Compound & Symmetry & Case & measured & Functional & Remark & Mean atomic volume [Å^3/atom] \\
\hline
Gd3 O1 Sc1 & Pm-3m, no. 221 & pressurized to 3 GPa & - & HISS & not the ground state & 24 \\
CdHg3Zn4Te8 & P3m1 & - & - & DFT-LDA & - & 31 \\
Ba2 Br6 Cs1 Tl1 & R3, no. 146 & - & - & PET-OMat-S (machine-learned potential) & - & 47 \\
Ni6Ga4MgAl & I4/mmm & - & - & MACE-MPA-0 (machine-learned potential) & - & 13 \\
As2 Mg1 Sn1 & Pna21, no. 33 & - & - & r2SCAN meta-GGA & - & 28 \\
CaBr2 & R-3m & - & CaBr2 (Pnnm): volume 32.74 Å³/atom (diffraction) & rev-vdW-DF2 & - & 32 \\
Cu2 Ge1 Mg1 Te4 & I-42m, no. 121 & pressurized to 2 GPa & - & MS2 & - & 27 \\
Cu3 Ru2 & I4/mmm, no. 139 & - & - & rev-vdW-DF2 & - & 13 \\
Nb1 V2 & Fd-3m, no. 227 & - & - & SevenNet-0 (machine-learned potential) & - & 15 \\
O4 Sn3 Zn1 & Pmm2, no. 25 & - & - & rVV10 & - & 18 \\
ordered Sn0.5Ge2.5Pb & R3m, no. 160 & - & - & WC & - & 29 \\
scandium(III) selenide & Pnma, no. 62 & - & - & vdW-DF3-opt2 & - & 21 \\